Calculated properties

CrHfCN (Cm) was studied in HSEsol, where its theoretical widest DOS gap near the Fermi level E_F equals 0.458 eV, its theoretical energy separation between the highest filled and lowest empty states equals 0.458 eV and its largest atomic spin magnetic moment equals 2.502 Bohr magnetons.
the Al5As3Sb2(010) surface (Imm2, #44) (10.4 Å thick) was studied in r2SCAN, where its surface energy γ equals 0.67 J/m2.
Within HSE06, the (010) surface of Sc4CP2 (Pbam) (15.5 Å film) (remark: doubtful: it includes the strain energy of another functional's geometry) is found to have a surface energy γ of 1.67 J/m2.
Within r2SCAN, SrAg2Te2 (P-3m1, #164) is found to have a theoretical lowest direct bandgap of 1.389 eV.
Within PBEsol, HgZn2Te3 (Cc) is found to have a bulk modulus of 47 GPa.
Within AM05, a substitutional bismuth impurity at the magnesium site (Bi_Mg) in Mg3HgS4 (P-43m, #215) (1-in-12 replacement) is found to have a theoretical widest DOS gap near the Fermi level E_F of 1.546 eV and a theoretical energy separation between the highest filled and lowest empty states of 0.000 eV.
FrCdI3 (C2/m, #12) was studied in r2SCAN+D3(BJ)-ATM, where its E_form equals -1.35 eV atom⁻¹.
A substitutional thallium impurity at the potassium site (Tl_K) in Rb2KRhF6 (Fm-3m, #225) (1-in-4 replacement) was studied in HSE06, where its substitution energy E_sub equals 2.60 eV.
the SrRuIrGa2(100) surface (I-4m2, #119) (8.5 Å thick) was studied in r2SCAN+SOC, where its vacuum work function equals 3.90 eV.
Within r2SCANh, a neutral vacant selenium site (Va_Se) (site 1 of 2) in SnSSe (R3m, #160) (24-atom host supercell) is found to have a theoretical widest DOS gap near the Fermi level E_F of 1.062 eV and a theoretical energy separation between the highest filled and lowest empty states of 1.062 eV. In the lab, SnSSe (alloy, P-3m1) shows a band gap of 1.59 eV (nanostructure, diffuse reflectance).
A neutral He interstitial in Ta3Nb2Au (P4/mmm) (24-atom cell) was studied in r2SCAN, where its maximum atomic displacement in the host lattice equals 0.320 Å.
Within PBEsol, a (0001)-oriented film of Sc6Sn2O (approximately 10 Å thick, indexed in the unit cell of the ordered structure) is found to have a vacuum work function of 3.83 eV.
Within rev-vdW-DF2, Hf4Ta3C7 (C2/m) is found to have a theoretical bandgap of 0.00 eV.
Within optB88-vdW, the MgPtPdAl(110) surface (F-43m, #216) (17.4 Å thick) is found to have an average DOS within approximately ±0.2 eV of the Fermi level of 0.380 states/eV per atom.
Within r2SCAN, neutral copper on the polonium site (Cu_Po) in Ba2CuPoO6 (Fm-3m, #225) (40-atom host supercell) is found to have an average DOS within approximately ±0.4 eV of the Fermi level of 0.372 states/eV per atom.
Within SevenNet-0 (machine-learned potential), Y6N5F (C2/m, #12) is found to have a cell volume per atom of 14.8 A^3/atom.